Computed values

| formula | symmetry | system | experiment | method | remark | result |
|---|---|---|---|---|---|---|
| CsAlO2 (cesium aluminate) | No. 227 | - | volume = 16.60 Å³/atom (diffraction) | r²SCAN | - | mean atomic volume 17 Å^3/atom |
| H2Si4C4O | No. 166 | - | - | HSE06 | - | theoretical smallest valence-to-conduction band separation at the same k-point 5.41 eV |
| Tl2Ta4O11 | No. 15 | N at the O position | - | the study of a defect (r2SCAN, against HSE06's band edges, with one trapped carrier's self-interaction removed) | - | defect formation energy for a midgap Fermi level, minimized over the allowed atomic chemical potentials 1.87 eV |
| (011) Ca18Mg5PtO24 surface | No. 2 | - | - | r²SCAN | - | surface energy 1.1 J m-2 |
| KBe4P3 | No. 166 | - | - | HSE06 | - | theoretical E_gap 1.3 eV |
| KGaSe2 | No. 140 | - | - | r2SCAN+rVV10 | - | net magnetization 0.0 μB/atom |
| Ba7LaMnNb15O48 | No. 1 | - | - | r²SCAN | - | bulk modulus B 106 GPa |
| NbVO4 | No. 65 | - | - | r²SCAN | - | bulk modulus B 221 GPa |
| (101) Al3GeP2 surface | No. 119 | - | - | PBEsol | - | surface energy 0.8 J m-2 |
| Sr3Cl2F4 | No. 129 | - | - | r2SCAN+rVV10 | - | volumetric mass density 4.14 g/cm^3; energy relative to the most stable decomposition products 1 meV atom⁻¹; cohesive energy per atom 5.22 eV per atom |
| K3Sr2Ca2Bi3F20 | No. 65 | - | - | r²SCAN | - | volumetric mass density 4.89 g/cm^3; cohesive energy per atom 4.51 eV per atom |
| (0001) KPa3P4 surface | No. 166 | - | - | r²SCAN | - | surface energy 0.6 J m-2 |
| Ga8Al7PbAs16 | Fmm2 | (110) surface | - | r²SCAN | perhaps lowered by a distortion | surface energy 0.9 J m-2 |
| Hf3RhB5 | No. 63 | - | - | r²SCAN | - | volumetric mass density 11.63 g/cm^3; cohesive energy per atom 7.15 eV per atom; total DOS at the Fermi energy 0.22 per eV per atom |
| Sr3Ca3RhPd2 | P-6 | - | - | r²SCAN | - | mean atomic volume 29 Å^3/atom |
| Y2CoGe4 | No. 38 | - | - | r²SCAN | - | net magnetization 0.0 μB/atom |